Computed values

compound  space group  system  functional  remark  result  observed
famatinite Cu3SbS4  I-42m  +1.6% biaxial strain in the (100) plane  DFT (r2SCAN)  without LO-TO splitting  maximum zone-center phonon frequency (no LO-TO splitting) 310 1/cm  Cu3SbS4 (I-42m): highest zone-centre phonon 344 cm⁻¹ (film, Raman)
InAl3N4  #6  -  PBE0@PBE  -  calculated lowest direct band-gap energy E_dir 4.014 eV  -
Ta3NbW4  #123  -  LAK  -  average volume per atom 17 Å3/atom  -
SrMgZrPt2  #119  -  PET-OMat-S (machine-learned potential)  -  single-crystal elastic constant C44 26.18 GPa; Poisson's ratio from the Hill-averaged bulk and shear moduli 0.343; longitudinal acoustic velocity (polycrystalline average) 3.804 km/s; v_t (polycrystal) 1.859 km/s; Debye characteristic temperature from elastic data 218.7 K  -